Computed values

| crystal | space group | method | result | observed |
|---|---|---|---|---|
| NaCl-type AgF | - | PBE0 | lattice constant a 4.992 Å | a = 4.93 Å (NaCl type) |
| Ti2Ag | I4/mmm, no. 139 | revPBE | energy of formation -0.1 eV per atom | formation enthalpy = -6.901 kJ/mol (powder, direct synthesis calorimetry) |
| tetragonal Mn2Sb | - | SCAN | lattice constant a 4.108 Å; lattice constant c 6.441 Å | a = 4.09, c = 6.57 Å (C38 type) |
| skutterudite PrRu4P12 | - | revPBE+D3 | elastic constant C33 331 GPa; elastic constant C44 109 GPa; elastic constant C66 109 GPa | - |
| FeB-type YPt | Pnma | B3LYP | volume 23 Å³ per atom | - |
| Ca3Fe2Si3O12 | Ia-3d | HSEsol | spin moment of Fe 4.08 μB | - |
| delafossite PdCrO2 | - | vdW-DF-cx | energy of formation -1.4 eV per atom | - |
| Sc5Pb3 | P63/mcm, no. 193 | DFT-PBEsol | energy of formation -0.5 eV per atom | formation enthalpy = -490.4 kJ/mol (high-temperature direct synthesis calorimetry) |